Computed values

With r²SCAN, we obtain for In2Te3 (space group Imm2) (crystal structure from r2SCAN with D4 dispersion) an optical permittivity ε_opt of 8.99. With r²SCAN, we obtain for LuCoC2 (space group Amm2) a longitudinal wave velocity vl of 5.94 km/s, a shear-wave speed of 3.38 km/s and a Debye temperature of 493 K. Experiment gives LuCoC2 (Amm2) a Debye temperature of 444 K (orthorhombic CeNiC2-type, calorimetric, low temperature specific heat). With MS2, we obtain for filled skutterudite PrRu4P12 a lattice parameter a of 8.053 angstrom. Measurements on it find a = 8.042 Å (filled skutterudite). Calculations on zinc-blende ZnS (space group F-43m) with optB88-vdW yield a G_iso of 32.5 GPa, a Young's modulus (isotropic average) of 84.7 GPa, an effective isotropic Poisson ratio of 0.303, a single-crystal elastic constant C11 of 97.9 GPa, a single-crystal elastic constant C12 of 58.5 GPa and a single-crystal elastic constant C13 of 58.5 GPa. As measured, it has a shear modulus of 32.3 GPa (sphalerite, isotropic polycrystalline average), a Young's modulus of 74.5 GPa (Cleartran grade), a Poisson's ratio of 0.29 (sphalerite, CVD material), a C11 of 104.6 GPa (cubic, 293 K) and a C12 of 67 GPa (cubic).